DFT results

| formula | space group | system | measured | method | result |
|---|---|---|---|---|---|
| akimotoite (magnesium metasilicate) | R-3, No. 148 | ε_biax = +3% in the (0001) plane | unstrained MgSiO3 (enstatite, Pbca): band gap 8.8 eV (300 K, normal-incidence specular reflectance) | GW (G0W0 from PBE) | computed E_gap 7.78 eV |
| cesium lithium cobalt fluoride (Cs2LiCoF6) | R-3m, No. 166 | ε_biax = +2% in the (0001) plane | - | PBEsol | unit cell dimension a 6.219 Å; unit-cell edge length c 28.66 Å; mass density 4.626 g/cc; mean nearest-neighbour (NN) spacing 2.179 Å; distance from cesium to the closest atom in its first coordination shell 3.040 Å; distance from cesium to the furthest atom in its first coordination sphere 3.130 Å |
| 2H-CuAlO2 | P63/mmc | - | volume 9.99 Å³/atom (diffraction) | PBE | volume per atom 10.3 Å^3/atom |
| chalcopyrite silver indium sulfide | - | - | a = 5.828, c = 11.19 Å (chalcopyrite, L.T., 298 K), density 4.97 g/cm³ (chalcopyrite) | PBEsol | unit cell dimension a 5.800 Å; unit-cell edge length c 11.33 Å; mass density 4.999 g/cc; mean nearest-neighbour (NN) spacing 2.484 Å; distance from sulfur to the closest atom in its first coordination shell 2.476 Å; distance from sulfur to the furthest atom in its first coordination sphere 2.509 Å |